Computed values

## MgZnGe2Te6 in Pm
PET-OMAD-S (machine-learned potential) results
max. Γ phonon freq. (computed cell): 261.1 cm-1

## TiSnSe4 in P3m1, Ga substituting for Sn, 1 in 4
rVV10 results
substitution energy E_sub: 0.14 eV

## rhombohedral GeSb2SeTe3 in R3m, two-dimensional (2D) nanosheet, 1L nanosheet
HSE06@PBE results
remark: doubtful
CBM depth below vacuum: 3.89 eV

## rhombohedral Zr2CN in R-3m
PBEsol results
formation enthalpy: -1.50 eV per atom

## trigonal NbTa5O9Se3 in P31m
PBE+D3(BJ) results
average volume per atom: 14.3 Å³ per atom

## tetragonal PdHf2 in I4/mmm
CHGNet 0.3.0 (machine-learned potential) results
average volume per atom: 19.6 Å³ per atom
expt.: volume = 19.48 Å³/atom (diffraction)

## trigonal AlScN2 (11-20) surface in P3m1, 10.0-Å-thick slab
PBEsol results
remark: doubtful: it includes the strain energy of another functional's geometry
surface energy per unit area: 1.50 J m⁻²

## rock-salt HfN in Fm-3m
PBEsol results
average volume per atom: 11.4 Å³ per atom
expt.: volume = 11.53 Å³/atom (diffraction)

## orthorhombic PdPtSi2 in Pmn2_1, v_Si⁰ defect (site 2 of 2), 32-atom cell, chemical potentials of the pure elements
PBE results
defect formation energy: 0.82 eV

## orthorhombic Ni4CoSi10 in Immm, v_Si⁰ defect (next to 4 Ni), 30-atom cell, chemical potentials of the pure elements
r²SCAN results
remark: doubtful: it includes the strain energy of another functional's geometry
defect formation energy: 1.18 eV

## zinc blende SiGe (110) surface, 7.8 Å slab, dangling bonds saturated with H
LDA results
ionization potential (IP): 4.67 eV

## HfTiO4 in I-4m2, (100) surface, 3.9 Å film
PBE results
mean NN distance: 1.904 angstrom
geometric slab thickness excluding atomic radii: 3.260 angstrom
shortest interatomic distance: 1.790 angstrom

## trigonal Fe2Mn (0001) surface in P-3m1, 4.8-Å-thick slab
PBEsol results
electronic density of states near the Fermi level (within about 0.2 eV): 1.044 states/eV per atom
spin polarization P close to the Fermi level: -12.75 %
largest atomic spin magnetic moment: 2.679 Bohr magnetons

## FeB-type TiSi in Pnma, neutral Ti vacancy, 32-atom cell
PBE results
avg. 1NN radial relaxation around the defect (+ outward, − inward): -0.089 angstrom
greatest distance moved by any host atom: 0.127 angstrom

## B1 lead(II) sulfide
SevenNet-l3i5 (machine-learned potential) results
max. Γ phonon freq. (computed cell): 104.1 cm-1

## WMo in Cmme, (010) surface, 4.4 Å film
PET-OMAD-S (machine-learned potential) results
surface energy per unit area: 3.11 J m⁻²

## trigonal Ga2InAsSb2 in P3m1, Pb_Ga defect (next to 3 As and 1 Sb), sublattice concentration 1/8
LDA results
electronic density of states near the Fermi level (within about 0.4 eV): 0.142 states/eV per atom

## tetragonal VTiO4 (100) surface in P-42_1m, 6.8-Å-thick slab
PBEsol results
work function: 5.38 eV

## monoclinic ZrHf3S8 in P2/m
rev-vdW-DF2 results
remark: doubtful: it includes the strain energy of another functional's geometry
formation enthalpy: -1.76 eV per atom

## rhombohedral NbHf3C4 (11-20) surface in R-3m, 4.9-Å-thick slab
r²SCAN results
electronic density of states near the Fermi level (within about 0.2 eV): 0.395 states/eV per atom

## InGaAlSb3 in Cm, (010) surface, 13.3 Å film
PBE+D3 results
remark: doubtful: it includes the strain energy of another functional's geometry
surface energy per unit area: 0.58 J m⁻²

## zinc blende gallium(III) arsenide (110) surface in F-43m, 12.2-Å-thick slab
SCAN results
ionization potential (IP): 5.14 eV
expt.: ionisation energy = 5.49 eV ((110) face, photothreshold)

## B1 rubidium fluoride
PBEsol results
max. Γ phonon freq. (computed cell): 170.7 cm-1

## rhombohedral scandium aluminate (11-20) surface in R3c, 5.1-Å-thick slab
PBEsol results
ionization potential (IP): 6.48 eV

## tetragonal Al3As2Sb in I-4m2, v_As⁰ defect, 30-atom simulation cell
r²SCAN results
total spin magnetic moment of the cell: 0.995 Bohr magnetons
largest atomic spin magnetic moment: 0.042 Bohr magnetons

## monoclinic Zn8Cd2TeS5Se4 in Pm
HSE06@PBE results
computed band gap: 1.98 eV

## tetragonal RbCs (100) surface in P4/mmm, 10.4-Å-thick slab
PBE results
surface energy per unit area: 0.08 J m⁻²

## rhombohedral PbB2SnO6 in R-3
PBEsol results
computed maximum gap around the Fermi energy: 3.273 eV
computed E_LUMO − E_HOMO: 3.273 eV

## thortveitite-type In2Ge2O7 in C2/m, (110) surface, 10.5 Å film
PBEsol results
mean NN distance: 1.831 angstrom
geometric slab thickness excluding atomic radii: 9.792 angstrom
shortest interatomic distance: 1.748 angstrom

## Ba4Ti2PtO10 in Cmce, V substituting for Ti, 1 in 4
PBE results
substitution energy E_sub: 2.14 eV

## trigonal ZnMgSe2 in P3m1, In_Zn defect, sublattice concentration 1/9
PBE results
remark: doubtful
substitution energy E_sub: 1.04 eV

## zinc-blende AlP in F-43m, (110) surface, 5.8 Å film
r²SCAN results
CBM depth below vacuum: 5.16 eV